- Fe4PtPd (space group F-43m), +2% uniaxial strain along [001]: r²SCAN+rVV10 volume 13.0 A^3/atom
- tetragonal Ta$_2$Ir (space group #139), -1% uniaxial strain along [001]: r2SCAN meta-GGA volume 16.8 A^3/atom
- rhombohedral KAg$_2$AsCl$_6$ (space group #148): PET-MAD-S 1.6 (machine-learned potential) volume 28.8 A^3/atom
- tetragonal ZrGaZn$_2$ (space group #139): r2SCAN meta-GGA volume 16.9 A^3/atom
- hexagonal BaAg$_2$Ga$_3$ (space group #191): HSE06 hybrid DFT volume 21.9 A^3/atom
- orthorhombic Zr$_2$PtNiSi$_4$ (space group #36), +1.5% biaxial strain in the (001) plane: r2SCAN meta-GGA volume 16.0 A^3/atom
- orthorhombic TaMoIr$_2$Co$_4$ (space group #65): DFT (PBEsol) volume 12.4 A^3/atom
- orthorhombic Rb$_2$Li$_2$ZrS$_4$ (space group #21), C222 order with 50% unlike pairs: MACE-MPA-0 (machine-learned potential) volume 26.8 A^3/atom
- orthorhombic TaV$_3$Pd$_4$ (space group #42): DFT (PBEsol) volume 14.4 A^3/atom
- VP (space group I41md): r2SCAN meta-GGA volume 13.2 A^3/atom; vs lab value: VP (P63/mmc): volume 13.62 Å³/atom (diffraction)
- NaLa2TaO6 (space group P21/c): HSE06 hybrid DFT volume 13.9 A^3/atom
- trigonal PdCu$_2$Te$_6$ (space group #162): MACE-MPA-0 (machine-learned potential) volume 24.2 A^3/atom
- trigonal NiTi (space group #157), at 2 GPa: DFT (PBEsol) volume 12.9 A^3/atom; vs lab value: NiTi (P21/m) at ambient pressure: volume 13.64 Å³/atom (diffraction)
- trigonal HfNbSe$_3$Te (space group #156): rVV10 volume 25.5 A^3/atom
- LaCuAg3Si2 (space group Amm2), -3% biaxial strain in the (001) plane: PET-OMat-S (machine-learned potential) volume 18.0 A^3/atom
- TaNb3Ni2Si4 (space group Cm): HSE06 hybrid DFT volume 14.0 A^3/atom
- triclinic C$_{12}$H$_{12}$Cl$_4$CuN$_2$ (space group #2): BEEF-vdW volume 12.8 A^3/atom; vs lab value: volume 11.58 Å³/atom (273 K, diffraction)
- rhombohedral TlAgMnSnBr$_6$ (space group #146): DFT-LDA volume 28.4 A^3/atom
- α-PbO2-type tin dioxide, -3% biaxial strain in the (100) plane: PET-OMAD-S+D3(BJ) (machine-learned potential) volume 11.4 A^3/atom; vs lab value: unstrained SnO2 (P42/mnm): volume 11.97 Å³/atom (diffraction)
- Hf2PtNiGe2 (space group R3m): DFT-LDA volume 17.2 A^3/atom
- hexagonal RuNi$_5$Cu$_2$ (space group #187), at 10 GPa: SOGGA volume 10.6 A^3/atom
- MgZn3Hg2S6 (space group P1): HSE06 hybrid DFT volume 22.2 A^3/atom
- monoclinic strontium metatantalate (space group #12): HSE06 hybrid DFT volume 14.8 A^3/atom; vs lab value: SrTa2O6 (Pnma): volume 13.12 Å³/atom (diffraction)
- tetragonal Pt$_4$Cd$_3$Al (space group #139): TM volume 16.1 A^3/atom
- orthorhombic barium carbonate (space group #59): DFT (PBEsol) volume 12.9 A^3/atom; vs lab value: BaCO3 (Pnma): volume 15.19 Å³/atom (diffraction)
- rhombohedral Pb$_2$STe (space group #160), -1% biaxial strain in the (0001) plane: SevenNet-l3i5 (machine-learned potential) volume 30.8 A^3/atom
- monoclinic SnSi$_3$C$_2$Ge$_2$ (space group #8), at 1.5 GPa: WC volume 16.0 A^3/atom
- monoclinic KInP$_2$S$_7$ (space group #5), at 2 GPa: HSE06 hybrid DFT volume 23.9 A^3/atom; vs lab value: KInP2S7 (C2) at ambient pressure: volume 24.74 Å³/atom (diffraction)
- trigonal CrV$_2$MoN$_4$ (space group #164): SCAN+rVV10 volume 8.7 A^3/atom
- tetragonal barium lutetium tantalate (space group #123): DFT (PBEsol) volume 14.7 A^3/atom
- tetragonal Sc$_2$FeAl$_4$Ga$_2$ (space group #139): HSE06 hybrid DFT volume 17.1 A^3/atom
- monoclinic LuAgSSe (space group #12): r2SCAN meta-GGA volume 24.1 A^3/atom